Calculated properties

zircon (ZrSiO$_{4}$), temperature: 300, grain: 20; r2SCAN meta-GGA; lattice thermal conductivity in its best direction at 300 K by the Boltzmann equation in r2SCAN: 24.00 W/(m K); lattice thermal conductivity in its worst direction at 300 K by the Boltzmann equation in r2SCAN: 20.19 W/(m K); ratio of the best direction's lattice thermal conductivity to the worst's at 300 K by the Boltzmann equation in r2SCAN: 1.19; mean lattice thermal conductivity with one isotope of each element at 300 K by the Boltzmann equation in r2SCAN: 21.88 W/(m K); mean width of the phonons, as a share of their frequency, at 300 K by the Boltzmann equation in r2SCAN: 0.9 %; share of the lattice thermal conductivity that is tunnelling between modes at 300 K by the Boltzmann equation in r2SCAN: 2 %
Li$_{3}$CN$_{5}$ (Cmme); r2SCAN meta-GGA; computed least direct gap: 4.50 eV
Zr$_{6}$Cs$_{12}$AsF$_{33}$ (P1); r2SCAN meta-GGA (remark: without LO-TO splitting); highest zone-center phonon: 576 cm-1
FeNiSb2 (P-3m1); r2SCAN meta-GGA; computed band gap: 0.00 eV
SnEu$_{2}$Cl$_{6}$ (Immm); r2SCAN+rVV10; density: 4.32 g/cm³; cohesive energy: 4.06 eV/atom
RbAsF$_{7}$B (R3); r2SCAN meta-GGA; formation energy: -2.82 eV/atom
MgLa$_{3}$N (Pm$\bar{3}$m); r2SCAN meta-GGA (remark: the magnetic order is undecided); magnetic moment: 0.00 μB/atom
GaCuGe$_{2}$P$_{4}$ (I$\bar{4}$); r2SCAN+rVV10; lowest optical vibration at Γ: 108 cm⁻¹; highest vibration at Γ, with the longitudinal shift: 404 cm⁻¹
WNb$_{2}$O$_{7}$F (Cmmm); r2SCAN+rVV10; highest plasma frequency: 5.45 eV; ratio of the highest to the middle plasma frequency: 3.0
RuZr$_{6}$Sb$_{2}$ (P$\bar{6}$2m); phonons alone in r2SCAN, at 300 K; mean free path of electrons at 300 K: 1.7 nm
ThSiS (Imm2); r2SCAN meta-GGA; formation energy: -1.51 eV/atom
ScMg$_{2}$S$_{3}$ (C2/m); r2SCAN meta-GGA; largest atomic moment: 0.34 μB; magnetisation: 0.00 T; size of the spin polarisation at Fermi level: 0.0 %; lead of parallel spins over the best other order: -10.7 meV per magnetic atom
NbCsN$_{2}$ (Fd$\bar{3}$m); r2SCAN meta-GGA; computed band gap: 1.99 eV
LuKO$_{2}$ (R$\bar{3}$m); HSE06 hybrid DFT; computed band gap: 5.45 eV
Ge$_{3}$As$_{2}$S$_{3}$ (Pmn2$_{1}$); r2SCAN+rVV10; density-of-states mass of the electrons: 0.50 mₑ; electron mass in the lightest direction: 0.16 mₑ; electron mass in the heaviest direction: 1.03 mₑ; electrons' distance to the next band at their edge: 1.26 eV; density-of-states mass of the holes: 0.75 mₑ; hole mass in the lightest direction: 0.13 mₑ
PaCeBaKO$_{6}$ (F$\bar{4}$3m); HSE06 hybrid DFT; computed least direct gap: 4.12 eV
As$_{4}$Se$_{4}$ (P2$_{1}$/c); r2SCAN+rVV10; density: 4.75 g/cm³; energy above competing phases: 5 meV/atom; cohesive energy: 2.99 eV/atom [measured: density = 4.811 g/cm³ (monoclinic)]
GaNiTiLi (F$\bar{4}$3m); HSE06 hybrid DFT; computed band gap: 1.15 eV
AuAgCs$_{2}$Br$_{6}$ (I4/mmm); r2SCAN+rVV10; formation energy: -1.08 eV/atom
Hg2AuNbF6 (P-31m), species: Hg; vdW-DF3-opt2; energy to give off solid Hg: 0.2 eV per Hg atom; mass that the first step gives off as Hg: 24.9 %
Mg$_{4}$RbSb$_{3}$ (P4/mmm); r2SCAN+rVV10; magnetic moment: 0.00 μB/atom
α-V$_{2}$Zn$_{2}$O$_{7}$ (C2/c); r2SCAN meta-GGA; volume: 13.2 Å³/atom [measured: V2Zn2O7 (C2/m): volume = 12.71 Å³/atom (diffraction)]
Os$_{3}$Nb (P6$_{3}$/mmc); PBEsol, fully quasi-harmonic; mean linear thermal expansion at 300 K in the full quasi-harmonic approximation by PBEsol: 7.2 10⁻⁶/K
Ge2TeSe (Cm); r2SCAN meta-GGA; computed Kane energy of the transition across the least direct gap: 1.87 eV
Zr$_{3}$CuTe$_{6}$ (P2$_{1}$/m); r2SCAN meta-GGA; root-mean-square Fermi velocity: 3.06 10⁵ m/s
SnIn$_{4}$ (R$\bar{3}$m); r2SCAN+rVV10; volume: 26.0 Å³/atom
CH$_{3}$Cl (Cmc2$_{1}$); r2SCAN+rVV10; volume: 11.2 Å³/atom
Tc$_{2}$C (P$\bar{3}$m1); r2SCAN+rVV10; magnetic moment: 0.00 μB/atom
ZrHf$_{2}$ScN$_{4}$ (P4/mmm); DFT (PBEsol); resistivity at 300 K: 10.0 μΩ cm
K$_{2}$NbO$_{4}$H (Cm); DD-r2SCANH with spin-orbit coupling; excess of the least direct gap over the band gap by DD-r2SCANH: 0.80 eV
TaLi$_{2}$H$_{5}$ (R$\bar{3}$m); DFT (PBEsol); resistivity at 300 K: 78.4 μΩ cm
LiRu2Ir (P3m1); r2SCAN meta-GGA; formation energy: 0.01 eV/atom